First-principles data

We ran r2SCAN on orthorhombic PdAs2 (space group Pnnm) (wavelength: 633, thickness: 10) and found that its least plasma energy over polarisations is 3.13 eV, its reflectance at 633 nm is 55 %, its plasmonic quality −ε1/ε2 at 633 nm is 0.00, its lightness L* is 79, its redness a* is 0.00 and its yellowness b* is -3.
Measurements on CsAu (Pm-3m) find an optical gap of 2.6 eV (optical absorption). When CsCl-type CsAu (space group Pm-3m) is calculated with DD-RSH-CAM with spin-orbit coupling, the theoretical band gap is 1.20 eV.
We ran r2SCAN on rhombohedral Li5Be4N3 (space group R-3m) and found that its energy of formation is -0.71 eV per atom.
When orthorhombic Rb2(OH)2·H2O (space group Imm2) is calculated with r²SCAN+rVV10, the volume is 13.6 Å³ per atom.
We ran r²SCAN+rVV10 on orthorhombic Fr4SnPo2Se (space group Cmc21) and found that its net moment is 0.00 μB per atom.
When cubic MnIrBe2 (space group Fm-3m) is calculated with r2SCAN, the largest atomic moment is 3.35 μB, the magnetisation is 0.00 T, the size of the spin polarisation at Fermi level is 0.0 % and the lead of parallel spins over the best other order is -26.6 meV per magnetic atom.
We ran HSE06 on orthorhombic K2RhS2 (space group Immm) and found that its energy of formation is -0.96 eV per atom.
When trigonal CsCrCl3 (space group P3121) is calculated with r²SCAN+U, the energy of formation is -1.76 eV per atom.
When rhombohedral TlInI2 (space group R-3m) is calculated with HSE06, the theoretical band gap is 2.02 eV.
When cubic Ba4MnFe3O12 (space group Im-3) is calculated with PBE, the theoretical band gap is 0.00 eV.
We ran r2SCAN on hexagonal YCo4Al (space group P6222) and found that its volume is 14.5 Å³ per atom.
When orthorhombic YNiGe (space group Pnma) is calculated with PBE, the energy of formation is -0.81 eV per atom.